Simulation summary

SrGa<sub>2</sub>ZrO<sub>6</sub> (R32) by revPBE → calculated smallest valence-to-conduction band gap at the same k-point 3.314 eV
Ga<sub>2</sub>AlP<sub>3</sub> (Cmc2<sub>1</sub>), +2.4% biaxial strain in the (100) plane by HSE06@PBE → calculated smallest valence-to-conduction band gap at the same k-point 2.348 eV
GeZrO3 (Pm-3m) by LAK → calculated smallest valence-to-conduction band gap at the same k-point 2.176 eV
GeCO<sub>4</sub> (P2<sub>1</sub>), on the lattice of SiCO4 by HSE06@PBE → calculated smallest valence-to-conduction band gap at the same k-point 5.746 eV
zinc-blende CdS (F-43m), -1.5% biaxial strain in the (110) plane, other dimensions held by GW (G0W0 from PBE) → calculated smallest valence-to-conduction band gap at the same k-point 1.986 eV [lab value: unstrained CdS (sphalerite, F-43m): band gap = 2.42 eV (298 K)]
rhombohedral aluminium carbide (R-3m) by DFT-HSE06 → calculated smallest valence-to-conduction band gap at the same k-point 2.918 eV
SiO2 (Fd-3m), +2.4% uniaxial strain along [001] by HSE06@PBE → calculated smallest valence-to-conduction band gap at the same k-point 7.169 eV [lab value: unstrained SiO2 (P42/mnm): optical gap = 8.75 eV (single crystal, 290 K, optical absorption threshold)]
KNaTiF<sub>6</sub> (F-43m) by r2SCANh → calculated smallest valence-to-conduction band gap at the same k-point 6.403 eV
zinc tetraphosphide (ZnP<sub>4</sub>) (P4<sub>1</sub>2<sub>1</sub>2) by LAK → calculated smallest valence-to-conduction band gap at the same k-point 1.248 eV
cinnabar-type CdTe (P3121), -1.5% biaxial strain in the (0001) plane by PBE+D3(BJ) → calculated smallest valence-to-conduction band gap at the same k-point 0.819 eV [lab value: unstrained CdTe (F-43m): band gap = 1.5 eV (bulk)]
ordered In<sub>0.25</sub>Ga<sub>0.25</sub>Al<sub>0.5</sub>P (Pm), +1.5% uniaxial strain along [010], other dimensions held by HSE06@PBE → calculated smallest valence-to-conduction band gap at the same k-point 2.180 eV
CuPt-ordered GaP<sub>0.5</sub>As<sub>0.5</sub> by HSE06@PBE → calculated smallest valence-to-conduction band gap at the same k-point 1.509 eV [lab value: GaP0.5As0.5 (alloy, F-43m): smallest direct gap = 2.04 eV (polycrystal, 1e+17 carriers per cm³, 300 K, electroreflectance)]
CdZnO2 (P-4m2), on the lattice of MgZnO2 by r2SCAN+rVV10 → calculated smallest valence-to-conduction band gap at the same k-point 0.370 eV
BaTiO3 (Amm2), -0.8% biaxial strain in the (001) plane by DFT-HSE06 → calculated smallest valence-to-conduction band gap at the same k-point 3.818 eV [lab value: unstrained BaTiO3 (tetragonal, P4mm): smallest direct gap = 3.05 eV (single crystal, 298 K, from k^2 extrapolation, optical absorption edge)]
RbAgO (I4/mmm), started as I-4 by DFT-r2SCAN → calculated smallest valence-to-conduction band gap at the same k-point 1.842 eV
SrPbHfZrO<sub>6</sub> (R3m) by HSE06@PBE → calculated smallest valence-to-conduction band gap at the same k-point 5.550 eV
BiSb<sub>3</sub>SeTe<sub>5</sub> (R3m), +1.5% uniaxial strain along [001] by r2SCAN+D3(BJ)-ATM → calculated smallest valence-to-conduction band gap at the same k-point 0.311 eV
SiWO<sub>5</sub> (I4mm) by HSE06@PBE → calculated smallest valence-to-conduction band gap at the same k-point 3.554 eV
Na2CO3 (C2/m), +1.2% biaxial strain in the (001) plane by PBE0@PBE → calculated smallest valence-to-conduction band gap at the same k-point 6.458 eV
SnGeTi2O8 (Pmmm) by MS2 → calculated smallest valence-to-conduction band gap at the same k-point 1.766 eV
3C-carborundum, at 5 GPa by PBE0@PBE → calculated smallest valence-to-conduction band gap at the same k-point 6.429 eV [lab value: SiC (3C, F-43m) at ambient pressure: smallest direct gap = 6.0 eV (298 K)]
Pb<sub>3</sub>ZrHf<sub>2</sub>O<sub>9</sub> (P-3m1) by DFT-PBE → calculated smallest valence-to-conduction band gap at the same k-point 2.467 eV
Rb<sub>2</sub>SeBr<sub>6</sub> (Fm-3m), on the lattice of K2SeBr6 by HSE06@PBE → calculated smallest valence-to-conduction band gap at the same k-point 2.986 eV
ordered Si<sub>0.5</sub>Ge<sub>0.5</sub> (R3m), +1% biaxial strain in the (0001) plane, other dimensions held by PBE0 → calculated smallest valence-to-conduction band gap at the same k-point 1.667 eV